Calculated properties

Calculations on tetragonal Au1 Ca1 In5 in P4/mmm, #123 with r2SCAN yield a plasma energy of 5.89 eV, a vF,rms of 9.19 ×10⁵ m/s, a bulk resistivity × electron mean free path of 14.1 ×10⁻¹⁶ Ω m², a minimum plasma frequency of 5.24 eV, a largest principal plasma frequency of 6.18 eV and a ρλ along the most favorable axis of 13.1 ×10⁻¹⁶ Ω m².

Calculations on rhombohedral Na2 O8 Pb1 Se2 in R-3m, #166 with r2SCAN yield an energy above hull (E_hull) of 22 meV atom⁻¹, an E_coh of 3.78 eV per atom, a calculated density of 5.04 g cm⁻³ and a formation energy with SOC of -1.231 eV per atom.

Calculations on SrWNiP2 in I-4m2 with r2SCAN yield a nickel electric field gradient (Vzz) of 1.64 ×10²¹ V/m², an electric field gradient asymmetry η at the nickel nucleus of 0.00, a size of the Ni NMR quadrupolar coupling CQ of 6.43 MHz, a Ni NQR frequency ν_NQR (highest line) of 3.22 MHz, a phosphorus electric field gradient (Vzz) of 4.44 ×10²¹ V/m² and an electric field gradient asymmetry η at the phosphorus nucleus of 0.32.

With r2SCAN, we obtain for cubic ordered Hf₀.₅Zr₀.₅Co₂ in F-43m, #216 a μ_0M_s of 0.57 T and a spin polarisation P(EF) of 21 %.

With r2SCAN, we obtain for orthorhombic Ca1 Si1 Sr1 in Pnma, #62 an atomic volume of 30.3 Å^3/atom. As measured, it has a volume of 30.63 Å³/atom (diffraction).

Calculations on tetragonal Cu1 Ni2 Pt3 in P4/mmm, #123 with r2SCAN yield a mean atoms-in-molecules (AIM) charge on Ni of 0.46 e, a mean atoms-in-molecules (AIM) charge on Pt of -0.43 e and a mean atoms-in-molecules (AIM) charge on Cu of 0.38 e.

With r2SCAN, we obtain for tetragonal ordered LaMg₀.₅Zn₁.₅Ga₂ in P-4m2, #115 a calculated Eg of 0.00 eV.

Calculations on Hf2VPd4As4 in Pm with r2SCAN yield an E_form of -0.71 eV per atom.

With r2SCAN, we obtain for Ba2CuGeSi2 in Fmmm a maximum ρλ over the transport axes of 193 ×10⁻¹⁶ Ω m².

With r2SCAN, we obtain for tetragonal ordered Ba₀.₂Sr₀.₈Mg in P4/mmm, #123 a maximum ρλ over the transport axes of 28.3 ×10⁻¹⁶ Ω m².

Calculations on lacunar spinel AlMo₄S₈ in F-43m, #216 with HSE06 yield a calculated min. direct gap of 1.11 eV.

With r2SCAN, we obtain for YMgPt4 in F-43m a reflectance at a wavelength of 450 nm of 57 %, a reflectance at a wavelength of 550 nm of 57 %, a reflectance at a wavelength of 633 nm of 53 % and a reflectance at a wavelength of 650 nm of 53 %.